Q: What does GGA-PBE give for La$_{2}$Y$_{2}$N$_{3}$F$_{3}$ (Pm, No. 6)?
A: The a-axis lattice constant is 6.494 Å, the b-axis length is 3.733 Å, the c is 7.144 Å, the ρ is 5.327 g/cc, the ⟨d$_{NN}$⟩ is 2.333 Å and the lattice angle β of the conventional cell is 93.31 °.

Q: What does GGA-PBEsol give for zirconium replacing lead ($\mathrm{Zr_{Pb}}$) (site 2 of 2) in LiBiPb$_{2}$O$_{6}$ (R3, No. 146) (1 in 6)?
A: The a-axis lattice constant is 5.731 Å, the c is 14.56 Å, the mean dopant–neighbour distance over the 6 closest atoms is 2.108 Å and the relative change in volume per atom is -1.170 %.

Task: estimate the GGA-PBE result for TiAl2 (I41/amd).
Answer: a-axis lattice constant 3.967 Å and c 24.32 Å
As measured, it has a = 3.976, c = 24.36 Å (HfGa2 type).

Task: estimate the GGA-PBEsol result for B11 TiAg.
Answer: a-axis lattice constant 2.876 Å, c 8.026 Å, ρ 7.791 g/cc, ⟨d$_{NN}$⟩ 2.822 Å and separation of the closest pair of atoms 2.767 Å
In experiments on it, a = 2.903 Å.

Q: What does GGA-PBE give for hexagonal zinc telluride (P6$_{3}$mc, No. 186) (under +1% of biaxial strain in the (0001) plane)?
A: The a-axis lattice constant is 4.403 Å and the c is 7.109 Å.
In experiments on unstrained ZnTe (wurtzite, P63mc), a = 4.31, c = 7.09 Å (298 K).

Q: What does DFT-LDA give for cadmium replacing aluminum ($\mathrm{Cd_{Al}}$) (site 4 of 6) in ordered AlP$_{0.5}$As$_{0.5}$ (P3m1, No. 156) (1 in 24)?
A: The a-axis lattice constant is 3.916 Å, the c is 19.24 Å, the mean dopant–neighbour distance over the 4 closest atoms is 2.504 Å and the relative change in volume per atom is 0.679 %.

Q: What does GGA-PBEsol give for ordered Ge$_{0.125}$Si$_{0.875}$ (P$\bar{4}$3m, No. 215)?
A: The a-axis lattice constant is 5.469 Å.

Task: estimate the GGA-PBE result for Au$_{6}$Cu (R$\bar{3}$m, No. 166).
Answer: a-axis lattice constant 2.905 Å and c 49.50 Å

Q: What does r²SCAN give for Hf$_{2}$Ti$_{3}$CN$_{4}$ (R$\bar{3}$m, No. 166)?
A: The a-axis lattice constant is 3.111 Å and the c is 37.69 Å.

Task: estimate the GGA-PBE result for indium replacing aluminum ($\mathrm{In_{Al}}$) (site 4 of 4) in ordered Mg$_{0.5}$Zn$_{0.5}$Al$_{2}$O$_{4}$ (P1, No. 1) (1 in 8).
Answer: a-axis lattice constant 3.149 Å, b-axis length 5.447 Å, c 8.680 Å, mean dopant–neighbour distance over the 6 closest atoms 2.195 Å and relative change in volume per atom 3.505 %

Task: estimate the GGA-PBE result for a 2D form of ScSbS$_{2}$Te.
Answer: a-axis lattice constant 3.992 Å, b-axis length 6.910 Å, ⟨d$_{NN}$⟩ 2.688 Å, vertical distance between the top and bottom atoms 6.539 Å and S–neighbour distance averaged over the 3 closest atoms 2.598 Å

Q: What does GGA-PBEsol give for Mn substituting for Li in NaLiNb2O6 (R3) (1 in 4)?
A: The a-axis lattice constant is 5.347 Å, the c is 13.77 Å, the mean dopant–neighbour distance over the 6 closest atoms is 2.210 Å and the relative change in volume per atom is 0.183 %.

Task: estimate the GGA-PBEsol result for InGa$_{3}$Al$_{2}$P$_{2}$As$_{4}$ (P1, No. 1).
Answer: a-axis lattice constant 6.927 Å, b-axis length 8.013 Å and c 10.59 Å

Task: estimate the r²SCAN result for ZrSSe (Imma).
Answer: a-axis lattice constant 7.462 Å, b-axis length 7.654 Å and c 10.60 Å

Q: What does GGA-PBE give for Zn3SSeTe (P3m1)?
A: The a-axis lattice constant is 4.097 Å, the c is 10.04 Å, the ρ is 4.947 g/cc, the ⟨d$_{NN}$⟩ is 2.456 Å and the separation of the closest pair of atoms is 2.346 Å.

Q: What does r²SCAN give for arsenic replacing nitrogen ($\mathrm{As_{N}}$) in zinc blende gallium mononitride (F$\bar{4}$3m, No. 216) (1 in 27)?
A: The a-axis lattice constant is 4.542 Å, the mean dopant–neighbour distance over the 4 closest atoms is 2.236 Å and the relative change in volume per atom is 2.965 %.

Task: estimate the GGA-PBEsol result for cobalt replacing chromium ($\mathrm{Co_{Cr}}$) in CrF$_{3}$ (chromic fluoride) (R$\bar{3}$c, No. 167) (1 in 8).
Answer: a-axis lattice constant 4.891 Å, c 13.14 Å, mean dopant–neighbour distance over the 6 closest atoms 1.870 Å and relative change in volume per atom -2.090 %

Q: What does GGA-PBE give for oxygen replacing phosphorus ($\mathrm{O_{P}}$) (next to 2 Al and 2 Ga) in AlGa$_{2}$P$_{2}$As (Imm2, No. 44) (1 in 10)?
A: The a-axis lattice constant is 3.889 Å, the b-axis length is 3.947 Å, the c is 16.71 Å, the mean dopant–neighbour distance over the 4 closest atoms is 2.266 Å and the relative change in volume per atom is -1.717 %.

Task: estimate the DFT-LDA result for ordered Ge$_{0.875}$Sn$_{0.125}$ (P3m1, No. 156).
Answer: a-axis lattice constant 4.055 Å and c 13.28 Å

Task: estimate the r²SCAN result for TaSi$_{2}$C$_{3}$ (P3m1, No. 156).
Answer: a-axis lattice constant 3.172 Å and c 16.00 Å

Q: What does GGA-PBEsol give for In3Al5Sb8 (Pm)?
A: The a-axis lattice constant is 7.717 Å, the b-axis length is 4.455 Å and the c is 14.76 Å.

Task: estimate the GGA-PBE result for GeSi$_{2}$ (Imm2, No. 44).
Answer: a-axis lattice constant 3.937 Å, b-axis length 11.80 Å and c 5.563 Å

Q: What does PBE+D3(BJ) give for hydrogen replacing oxygen ($\mathrm{H_{O}}$) in alpha-tin(II) oxide (P4/nmm, No. 129) (under -0.75% of biaxial strain in the (001) plane, 25% H)?
A: The a-axis lattice constant is 3.808 Å, the c is 4.548 Å, the mean dopant–neighbour distance over the 4 closest atoms is 2.297 Å and the relative change in volume per atom is -4.905 %.

Task: estimate the GGA-PBE result for indium replacing tin ($\mathrm{In_{Sn}}$) (site 1 of 2) in Sn$_{2}$Si$_{4}$CGe$_{5}$ (P1, No. 1) (1 in 4).
Answer: a-axis lattice constant 3.834 Å, b-axis length 6.960 Å, c 10.61 Å, mean separation between the doped site and its nearest neighbour (NN) 2.257 Å and relative change in volume per atom -0.372 %